Q: What does DFT-HSE06 give for SrCoGaO6 (P-31m) (remark: doubtful)?
A: The net magnetization is 0.44 μB per atom.

Task: estimate the SevenNet-l3i5+D3(BJ) (machine-learned potential) result for Y2ScInO6 (R-3) (remark: without LO-TO splitting).
Answer: highest Γ-point phonon frequency 625 cm^-1

Task: estimate the DFT-PBEsol result for Mn3Sn (Fm-3m) (-4.5% uniaxial strain along [001]) (remark: not the ground state; doubtful).
Answer: V/N 13.1 Å³ per atom
In the lab, unstrained Mn3Sn (P63/mmc) shows a volume of 15.77 Å³/atom (diffraction).

Q: What does BEEF-vdW give for La2Mn2Al2C (C2/m) (spins ferromagnetic) (remark: doubtful: it includes the strain energy of another functional's geometry)?
A: The ΔEf is -0.22 eV/atom.

Task: estimate the DFT-r2SCAN result for TiRh7 (Fm-3m) (+1% biaxial strain in the (110) plane).
Answer: density ρ 11.38 g/cc, mean distance to the closest neighbouring atom 2.678 Å, smallest first-neighbour distance of titanium 2.678 Å, longest Ti bond length in the first coordination shell 2.720 Å and perpendicular strain ε⊥ along the (110) normal -0.562 %

Task: estimate the DFT-r2SCAN result for Pt3Ga2 (P-3m1).
Answer: V/N 16.8 Å³ per atom

Q: What does PBEsol+SOC give for TiNi2Pd2Cu3 (P4mm) (on the lattice of MnNi2Pd2Cu3)?
A: The electronic DOS in a window of about ±0.2 eV centered on the Fermi energy is 0.320 states/eV per atom.

Q: What does PBEsol+DMFT give for MoCu3Te4 (P-43m)?
A: The largest long-lived d-shell local moment in the paramagnetic state is 0.467 Bohr magnetons, the maximum equal-time d-shell moment is 1.863 Bohr magnetons and the QP mass enhancement is 1.171.

Q: What does DFT-r2SCAN give for vacancy-ordered double perovskite Rb2PtCl6 (Fm-3m) (+1% biaxial strain in the (001) plane)?
A: The lowest zone-center optical phonon frequency (negative if imaginary) is 45.72 cm^-1, the direction-averaged optical dielectric constant is 3.075, the n∞ (orientational average) is 1.754 and the linear birefringence (e-ray index minus o-ray index) is 0.001.
Experiment gives unstrained Rb2PtCl6 (Fm-3m) a refractive index of 1.817 (powder, at 589 nm, grain immersion in white light).

Task: estimate the sX-LDA result for C52H46O4 (P-1).
Answer: calculated Eg (direct) 2.313 eV

Q: What does DFT-HSE06 give for FeGa2 (Fddd)?
A: The calculated band gap Eg is 0.67 eV.

Q: What does DFT-PBEsol give for TaPd3Rh5 (Imm2)?
A: The V/N is 14.2 Å³ per atom.

Task: estimate the WC result for Pd5AuCd2 (I4/mmm).
Answer: electronic DOS in a window of about ±0.2 eV centered on the Fermi energy 0.676 states/eV per atom

Task: estimate the r²SCAN+D4 result for InSH (Pm) (-1% uniaxial strain along [001]).
Answer: CBM effective mass 0.33 m_e

Q: What does DFT (LDA) give for FeCN2 (P-6m2)?
A: The calculated band gap Eg is 0.00 eV.

Task: estimate the BEEF-vdW result for Sc2OsNi (P4/mmm).
Answer: V/N 16.4 Å³ per atom

Q: What does DFT-HSE06 give for SiSe2 (C222_1)?
A: The density ρ is 3.562 g/cc, the mean distance to the closest neighbouring atom is 2.283 Å, the lattice constant a is 5.773 Å, the lattice parameter b is 11.28 Å, the cell parameter along the c axis is 10.65 Å and the mean distance between the selenium site and the 2 closest atoms is 2.290 Å.
Measurements on SiSe2 (phase not stated) find a density of 3.665 g/cm³.

Q: What does WC give for TaNi3 (Pm-3m) (on the lattice of TaRh3)?
A: The net magnetization is 0.00 μB per atom.

Q: What does SevenNet-0 (machine-learned potential) give for BaCa2ScO4F (I4/mcm)?
A: The G_VRH is 44.01 GPa, the aggregate Young's modulus Y (VRH) is 111.9 GPa, the elastic stiffness c11 is 136.2 GPa, the elastic stiffness c12 is 49.92 GPa, the elastic stiffness c13 is 44.22 GPa and the elastic stiffness c33 is 192.2 GPa.

Q: What does DFT-HSE06 give for La3LuTe2SeS (Pm)?
A: The calculated band gap Eg is 0.00 eV.

Q: What does DFT-PBEsol give for PbZn5Te6 (P3m1)?
A: The V/N is 30.3 Å³ per atom.

Task: estimate the BEEF-vdW result for Au2Cu3 (I4/mmm).
Answer: calculated band gap Eg 0.00 eV

Q: What does DFT-r2SCAN give for GeO2 (Pbca)?
A: The V/N is 9.7 Å³ per atom.
Experiment gives GeO2 (P42/mnm) a volume of 9.21 Å³/atom (diffraction).

Task: estimate the mBJ result for PdGeS (Pca2_1) (+1.5% biaxial strain in the (010) plane).
Answer: median energy of optical transitions 2.292 eV

Task: estimate the DFT (LDA) result for BaMn3O4 (Cmmm) (remark: doubtful: it includes the strain energy of another functional's geometry).
Answer: ΔEf -1.83 eV/atom

Q: What does DFT (LDA) give for Ta2VFe3 (R-3m) (+4.5% biaxial strain in the (0001) plane)?
A: The V/N is 13.1 Å³ per atom.

Task: estimate the MS2 result for ordered WS0.75Se1.25 (Pm) (+1.6% biaxial strain in the (001) plane, other dimensions held).
Answer: hole effective mass mh* harmonically averaged over directions 0.739 m_e

Task: estimate the DFT-PBEsol result for MgRh6Pt (C2/m).
Answer: mean distance between the platinum site and the 12 closest atoms 2.705 Å

Q: What does DFT-PBEsol give for Hg3ZnS2Te2 (P3m1) (remark: doubtful)?
A: The V/N is 28.3 Å³ per atom.

Task: estimate the WC result for Mn2CoIn (F-43m) (remark: doubtful).
Answer: V/N 13.3 Å³ per atom

Task: estimate the DFT-HSE06 result for CrNiCo4Al2 (R-3m) (remark: doubtful).
Answer: V/N 12.6 Å³ per atom

Task: estimate the DFT-r2SCAN result for naldrettite (Pd2Sb).
Answer: lattice constant a 3.451 Å, lattice parameter b 17.56 Å, cell parameter along the c axis 6.965 Å, density ρ 10.53 g/cc and mean distance to the closest neighbouring atom 2.669 Å
Experiment gives it a = 3.366, b = 17.523, c = 6.929 Å (powder X-ray diffraction, on the paper's own axes) and a density of 10.694 g/cm³ (naldrettite, calculated from X-ray cell).